DFT results

| crystal | symmetry | system | experiment | method | theoretical band-gap energy [eV] |
|---|---|---|---|---|---|
| hexagonal Sc2Zn3Al (10-10) | P6_3/mmc | 13.6-Å-thick slab | - | hybrid DFT (HSE06) | 0.0 |
| tetragonal Fe2TlS2 (100) | I4/mmm | 7.3-Å-thick slab | - | vdW-DF-cx | 0.0 |
| monoclinic Ge2SbS3 | P2_1/m | - | - | hybrid DFT (HSE06) | 0.0 |
| GaGe2Bi | - | (110) slab, ≈8 Å thick, Bi → Sn substitution at the outermost Bi sites | - | HSEsol+SOC | 0.0 |
| Ta5Ga3 | - | (100) slab, ~10 Å thick | - | DFT (PBEsol) | 0.0 |
| monoclinic IrSb2 (001) | P2_1/c | 6.1-Å-thick slab | bulk IrSb2 (P21/c): band gap 0.98 eV (polycrystal, from high-temperature transport measurements) | N12-SX | 0.0 |
| Rh3Al4 | R-3m | (10-11) surface, 10.7 Å film | - | r2SCAN+D3(BJ)-ATM | 0.0 |
| TiMoC | - | (110) film, about 8 Å thick, with Hf for the outermost Ti | - | DFT (r2SCAN) | 0.0 |